Computed values

(100) CaCO surface [No. 107], 5.4 Å film | MACE-MPA-0 (machine-learned potential) | surface energy 0.94 J/m²
Zn6SSe4Te [No. 156], neutral zinc self-interstitial, 36-atom cell, from the pure elements | PBE+D3(BJ) (remark: doubtful: it includes the strain energy of another functional's geometry) | formation energy E_f 2.70 eV
Mg6AlSn intermetallic [No. 187] | PBE | DOS near EF (about ±0.4 eV) 0.412 states/eV per atom | highest zone-center phonon frequency of the computed cell 259.2 1/cm
elemental silicon, phosphorus substitutional, 1 in 32 | r²SCAN | calculated maximum gap around the Fermi energy 0.773 eV | calculated energy gap between occupied and unoccupied states 0.000 eV [experimental value: undoped Si (diamond cubic, Fd-3m): band gap 1.12 eV (300 K, absorptance spectroscopy with Tauc analysis)]
alpha-CrSr2O4 [No. 139] | SevenNet-l3i5 (machine-learned potential) | atomic volume 13.4 Å³/atom [experimental value: CrSr2O4 (Pna21): volume 14.80 Å³/atom (diffraction)]
LiLaTiO4 (lithium lanthanum titanium oxide) [No. 129], (100) slab, 3.8 Å film | PBEsol+U | ionization potential (IP) 5.73 eV
MoO3-II [P21/m], F substituting for O (site 2 of 3), 1 in 24 | r²SCAN (remark: doubtful: the moment doesn't fit the electron count, so bands are partly filled on this k-mesh) | net spin magnetization integrated over the cell 0.556 μ_B | largest single-site spin moment (m_max) 0.062 μ_B
GeBiSbS4 [No. 160], neutral copper in an interstitial position, 28-atom cell, from the pure elements | PET-OMAD-S (machine-learned potential) (remark: doubtful: it includes the strain energy of another functional's geometry) | formation energy E_f -0.17 eV
barium dichloride, film with its surfaces parallel to the (110) planes, about 10 Å thick, with Pb for the outermost Ba | SCAN | ionization potential (IP) 7.17 eV
TaMo [Cmmm] | PBE | lattice parameter a 3.235 Å | lattice parameter b 4.657 Å | c-axis length 4.476 Å
Al2NP [No. 156], neutral phosphorus antisite on the aluminum site (3-fold site), 36-atom cell | LDA | calculated energy gap between occupied and unoccupied states 0.000 eV
(100) orthorhombic zinc silicon nitride surface, 5.2 Å film | PBE | electron affinity (EA) 3.19 eV
lutetium monotelluride [No. 194] | PBE | DOS near EF (about ±0.2 eV) 0.785 states/eV per atom | mean magnitude of the group velocity on the Fermi surface 4.063 10⁵ m/s
wurtzite cadmium(II) sulfide [No. 186], substitutional indium impurity at the cadmium site, 1 in 18 | PBEsol | substitution energy 0.78 eV
Bi2Sb2S3Te3, freestanding sheet | PBE | calculated maximum gap around the Fermi energy 0.929 eV | calculated energy gap between occupied and unoccupied states 0.929 eV
BiSc3Se2S4, sheet | PBE+SOC (remark: doubtful) | ionization potential (IP) 6.68 eV
ZrHfSi2O8 [No. 119] | MACE-MPA-0+D3(BJ) (machine-learned potential) | formation energy per atom -3.39 eV per atom
CdZn4Te5 (cadmium zinc telluride) [No. 8] | PET-OMat-S (machine-learned potential) | atomic volume 30.9 Å³/atom
GaScO3 (gallium scandium oxide) [No. 12] | PBE | atomic volume 12.1 Å³/atom
ScAlN2 (scandium aluminum nitride) [No. 8], (010) slab, 10.2 Å film | PBEsol | ionization potential (IP) 3.99 eV
TiNbRu2 intermetallic [No. 123], (110) slab, 8.6 Å film | LDA (remark: doubtful) | DOS near EF (about ±0.2 eV) 0.762 states/eV per atom
Y6O8Cl [No. 2], middle pair | r²SCAN | defect–defect interaction energy (negative if attractive) -1.116 eV
Ag2Al5 intermetallic [No. 166], substitutional cadmium impurity at the aluminum site (site 1 of 3), 5% Cd | r²SCAN (remark: doubtful) | DOS near EF (about ±0.4 eV) 0.302 states/eV per atom
aluminium arsenide [No. 36], substitutional gallium impurity at the aluminum site, under -1% of biaxial strain in the (10-10) plane, 1 in 16 | PBEsol | lattice parameter a 3.971 Å | lattice parameter b 6.985 Å | c-axis length 6.527 Å | doped-site bond distance d_avg, averaged over the 4 nearest neighbours 2.447 Å | relative variation of the volume per atom -0.043 %
AgCuAl2O4 [P-6m2], (11-20) surface, 5.8 Å film | PBE+D4 (remark: doubtful: it includes the strain energy of another functional's geometry) | surface energy 1.48 J/m²
Al2AsP [P3m1], (11-20) surface, 7.8 Å film | SevenNet-0+D3(BJ) (machine-learned potential) | surface energy 0.89 J/m²
(11-20) CuPt-ordered Ga2PAs surface, 7.8 Å film | HSE06@PBE | electron affinity (EA) 3.79 eV
Ru2CoAl3 intermetallic [No. 65], neutral ruthenium-site vacancy, 24-atom cell, from the pure elements | PBEsol | formation energy E_f 1.63 eV
Ca2GaSn [Amm2], neutral Ga vacancy, 28-atom cell, from the pure elements | PBEsol | formation energy E_f 1.38 eV
ThPtSn intermetallic [No. 216], substitutional zirconium impurity at the thorium site, 1 in 8 | PBEsol | calculated maximum gap around the Fermi energy 0.631 eV | calculated energy gap between occupied and unoccupied states 0.631 eV
CsKAg2O2 (cesium potassium silver oxide) [No. 71] | PBEsol (remark: doubtful) | directionally averaged hole effective mass (harmonic mean) 3.095 mₑ
3R-indium zinc sulfide | LDA | calculated energy gap between occupied and unoccupied states 0.153 eV